Calculated properties

Formula & Space group & Case & Method & V/N [A^3/atom] & experimental value \\
\hline
orthorhombic BiCl₆Lu & Pmn2₁ & - & r2SCAN+rVV10 & 24.0 & - \\
triclinic CaN₆ & P1̄ & - & r²SCAN & 18.0 & - \\
monoclinic FeRbS₂ & C2 & - & r²SCAN & 26.1 & - \\
orthorhombic PdSbZr & Pnma & - & GGA-PBE & 20.0 & volume 19.17 Å³/atom (diffraction) \\
IrBe5 & F-43m & - & r²SCAN & 8.7 & - \\
orthorhombic CCoTa & Pnma & - & r²SCAN & 10.2 & - \\
TiBi2 & Fddd & - & r²SCAN & 24.3 & - \\
triclinic BeF₅Sb & P1 & - & r2SCAN+rVV10 & 13.8 & - \\
CsCl-type AlPd & - & spin-restricted & GGA-PBE & 14.6 & - \\
rhombohedral CoGa₂Mn₄V & R3m & - & r²SCAN & 13.5 & - \\
Mn2NiAuSb2 & R3m & - & r²SCAN & 19.5 & - \\
ZrI3 & Pmmn & - & r2SCAN+rVV10 & 38.4 & ZrI3 (P63/mcm): volume 37.78 Å³/atom (diffraction) \\
Ag3Ni2F7 & Immm & - & r2SCAN+U & 12.8 & - \\
tetragonal BaSi₂ & I4₁/amd & spin-restricted & r²SCAN & 25.8 & BaSi2 (P-3m1): volume 25.20 Å³/atom (diffraction) \\
rhombohedral NiO₆PbSr₃ & R3̄c & - & r²SCAN & 14.0 & - \\
orthorhombic CoF₄Rb & Cmcm & - & r2SCAN+U & 18.1 & - \\
tetragonal Bi₂CuI₃O₂ & P4/nmm & - & r2SCAN+rVV10 & 24.9 & - \\
CsBaAs & P4/nmm & - & GGA-PBE & 46.7 & - \\
Na2ZnSiSe4 & I-4 & - & r2SCAN+rVV10 & 25.0 & - \\
orthorhombic AgAuS & Cmme & - & r²SCAN & 25.1 & - \\
Li3PtTl & R3m & - & r²SCAN & 16.3 & - \\
orthorhombic FeMnS₃Tl & Pmm2 & - & r²SCAN & 22.5 & - \\
tetragonal Co₂FeIr₅ & I4/mmm & - & r²SCAN & 13.3 & - \\
hexagonal RbSbZn & P6₃/mmc & - & r²SCAN & 33.6 & - \\
BiAu2Br5 & I4/m & - & r2SCAN+D4 & 31.5 & - \\
cubic CdO & F4̄3m & - & r2SCAN+rVV10 & 16.1 & CdO (Fm-3m): volume 12.95 Å³/atom (diffraction) \\
Cs3ReO5 & Cmcm & - & r²SCAN & 21.7 & - \\
cubic LiMg₂Tl & Fm3̄m & - & GGA-PBE & 21.4 & volume 19.97 Å³/atom (diffraction) \\
tetragonal CaGe₂Ru₂ & I4/mmm & - & GGA-PBE & 18.4 & - \\
HgSe & Cmcm & - & optB86b-vdW & 29.3 & HgSe (F-43m): volume 28.07 Å³/atom (diffraction) \\
MnTcO3 & R3c & - & r2SCAN+U & 11.1 & - \\
tetragonal F₅RbSi & I4̄ & - & HSE & 17.6 & - \\